Benchmark for YbFe2O4 (R-3m)

Lattice constant a. Experiment gives 3.45 Å, 3.455 Å (X-ray diffraction), 3.452 Å ((1,1)-type) and 3.44 Å (298 K, powder x-ray diffraction). Calculations give 3.404 Å with PBEsol, 3.478 Å with BLYP, 3.446 Å with PBE, 3.455 Å with vdW-DF-cx, 3.428 Å with r2SCAN+rVV10, 3.372 Å with LDA, 3.539 Å with vdW-DF2, 3.439 Å with r2SCAN, 3.479 Å with B3LYP, 3.432 Å with r2SCAN+D3, 3.452 Å with r2SCAN0, 3.476 Å with revPBE, 3.439 Å with optB88-vdW and 3.43 Å with r2SCAN+D4.

Lattice constant c. In the lab it is 25.11 Å ((1,1)-type), 25.2 Å (298 K, powder x-ray diffraction) and 25.05 Å. Calculations give 24.29 Å with LDA, 25.66 Å with revPBE, 25.73 Å with RPBE, 24.91 Å with r2SCAN+D4, 25.27 Å with optB88-vdW, 24.14 Å with PBEsol, 25.07 Å with B3LYP, 25.87 Å with vdW-DF2, 24.97 Å with r2SCAN, 24.9 Å with r2SCAN+D3, 25.47 Å with PBE, 25.81 Å with BLYP, 24.89 Å with r2SCAN+rVV10 and 24.76 Å with vdW-DF-cx.

Volume. In the lab it is 12.33 Å³/atom (diffraction). Calculations give 12.15 Å³/atom with r2SCAN0, 12.09 Å³/atom with r2SCAN+D4, 12.18 Å³/atom with r2SCAN, 11.91 Å³/atom with PBEsol, 11.39 Å³/atom with LDA, 12.78 Å³/atom with revPBE, 12.77 Å³/atom with CHGNet 0.3.0 (machine-learned potential), 12.47 Å³/atom with PBE, 12.44 Å³/atom with r2SCAN+U, 12.19 Å³/atom with vdW-DF-cx, 12.09 Å³/atom with r2SCAN+D3, 13.36 Å³/atom with vdW-DF2, 12.06 Å³/atom with r2SCAN+rVV10 and 11.98 Å³/atom with rev-vdW-DF2.